Simulation summary

Q: What does PBE0 give for CsCl-type CsAu (Pm-3m)?
A: The volume per atom is 42 Å^3/atom.
Experiment gives CsAu (Pm-3m) a volume of 38.71 Å³/atom (diffraction).